Computed values

Compound; Space group; System; Theory; Result; experiment
AlGaIn₂O₆; P-6m2, No. 187; under uniaxial strain of +3% in the [0001] direction; PBE; "unit cell dimension a 3.297 Å; c-axis lattice parameter 12.47 Å; ρ 5.974 g/cm3; mean nearest-neighbour distance 2.001 Å; shortest In–neighbor distance in the first coordination shell 2.211 Å; longest In bond length in the first coordination shell 2.211 Å"; -
MnSiN2; Cm; -; PBEsol; "unit cell dimension a 4.926 Å; lattice parameter b 2.830 Å; c-axis lattice parameter 5.427 Å; ρ 4.875 g/cm3; mean nearest-neighbour distance 1.774 Å; β angle of the conventional unit cell 90.14 °"; MnSiN2 (β-NaFeO2 type, Pna21): density 4.22 g/cm³ (directly measured, not X-ray)
GeBiSbTe₄; R3m, No. 160; -; rVV10; "unit cell dimension a 4.402 Å; c-axis lattice parameter 40.86 Å; ρ 6.639 g/cm3; mean nearest-neighbour distance 3.066 Å"; -
Lu2AgTl; Fm-3m; at 3 GPa; PBEsol; "unit cell dimension a 7.091 Å; ρ 12.34 g/cm3; mean nearest-neighbour distance 3.070 Å; shortest Tl–neighbor distance in the first coordination shell 3.070 Å; longest Tl bond length in the first coordination shell 3.070 Å; volume change -3.450 %"; -
Ir₅VSc₂B₂; P4/mbm, No. 127; -; PBE; "unit cell dimension a 9.291 Å; c-axis lattice parameter 3.160 Å"; a = 9.29, c = 3.116 Å (X-ray diffraction)
HfTe2; -; sheet; PBE; "unit cell dimension a 3.984 Å; mean nearest-neighbour distance 2.901 Å; thickness excluding van der Waals radii 3.535 Å; shortest Hf–neighbor distance in the first coordination shell 2.901 Å; longest Hf bond length in the first coordination shell 2.901 Å"; -
CdAu₄K₂S₄; Ibam, No. 72; biaxially strained by +1.5% in the (010) plane; PBE; "unit cell dimension a 7.194 Å; lattice parameter b 10.66 Å; c-axis lattice parameter 15.06 Å; ρ 6.363 g/cm3; mean nearest-neighbour distance 2.537 Å; shortest S–neighbor distance in the first coordination shell 2.329 Å"; CdAu4K2S4 (Ibam): a = 6.973, b = 10.568, c = 14.69 Å (diffraction, on the paper's own axes)
WVSi₄; Cmmm, No. 65; under uniaxial strain of -1% in the [100] direction; r2SCAN; "unit cell dimension a 4.444 Å; lattice parameter b 7.795 Å; c-axis lattice parameter 4.485 Å; ρ 7.420 g/cm3; mean nearest-neighbour distance 2.562 Å; shortest V–neighbor distance in the first coordination shell 2.578 Å"; -